DFT results

* hexagonal CoIr₃Ge₂ in P6̄m2, at 4 GPa: v2-sregTM electronic density of states near the Fermi level (within about 0.2 eV) 0.593 states/eV per atom
* triclinic C₈H₆N₂O₂Se₄ in P1̄, at the lattice parameters of C₈H₆N₂O₂S₄: optB88-vdW theoretical minimum direct band gap 0.575 eV
* tetragonal Ce₃ZnN in P4/mmm, at the lattice parameters of La₃ZnN: DFT (PBEsol) elastic constant C13 24.75 GPa, elastic constant C33 38.61 GPa, elastic constant C44 39.01 GPa, max. atomic spin moment m_s 0.257 μ_B, ν (Hill average) 0.194, longitudinal sound velocity v_l (polycrystalline) 3.051 km/s
* trigonal MgCdS₂ in P3m1, +2% equibiaxial strain in (101̄0), other strain components zero: GLLB-SC average electron effective mass 0.24 m_e
* B2Al5As4Bi3 in R3m: OFR2 (remark: doubtful: it includes the strain energy of another functional's geometry) E_f 0.06 eV per atom
* tetragonal Rb₅CuO₂Te in P4/mmm, at the lattice parameters of Cs₅CuO₂Te: r2SCAN meta-GGA isotropic shear modulus μ (Hill approximation) 6.76 GPa, polycrystalline Young's modulus (Hill) 16.66 GPa, elastic constant C11 20.01 GPa, elastic constant C12 3.23 GPa, elastic constant C13 6.71 GPa
* rhombohedral BaCaSbBr in R3̄m: DFT (PBEsol) average electron effective mass 0.64 m_e
* CrPt2Ga in P4/mmm: r2SCAN meta-GGA total magnetic moment per atom 0.00 μ_B/atom
* orthorhombic RhCo₂Ni in Pmm2, (001) plane strained biaxially by +0.75%: DFT (PBEsol) unit-cell parameter a 2.570 Å, lattice constant b 4.092 Å, unit-cell edge length c 4.360 Å, crystallographic density D_x 10.12 g/cm3, mean distance to the closest neighbouring atom 2.483 Å, shortest Co–neighbor distance in the first coordination shell 2.457 Å
* orthorhombic C₂H₆Cl₅SeTa in Cmc2₁: MACE-MPA-0+D3(BJ) (machine-learned potential) V/N 17.9 Å³ per atom
* triclinic SrC₂ in P1̄, initial symmetry P1̄, configuration 1: DFT (PBEsol) average electronic part of the relative permittivity 3.725, orientationally averaged refractive index in the long-wavelength limit 1.930
* tetragonal MgCdY₆Al₄ in P4/mmm: DFT-LDA theoretical VBM–CBM gap 0.00 eV
* cubic AuCu in Pm3̄m: AM05 V/N 14.3 Å³ per atom; vs experiment: AuCu (P4/mmm): volume = 14.39 Å³/atom (diffraction)
* trigonal Sb₂Te₃ in P3̄m1: HSE06+D3 unit-cell parameter a 4.242 Å, unit-cell edge length c 10.58 Å, crystallographic density D_x 6.308 g/cm3, mean distance to the closest neighbouring atom 3.009 Å, shortest Te–neighbor distance in the first coordination shell 2.975 Å, distance from Te to its farthest first-shell neighbor 3.146 Å; vs experiment: Sb2Te3 (R-3m): density = 6.5 g/cm³ (300 K)
* orthorhombic Sc₃In₂N₅ in Immm: LDA (VWN) direction-averaged hole mass m_h (harmonic mean) 0.543 m_e
* Hf5Os4Co in P4/mmm, -1.5% biaxial strain in the (001) plane: DFT (PBEsol) ⟨σ_∥⟩ (tension positive) -6.412 GPa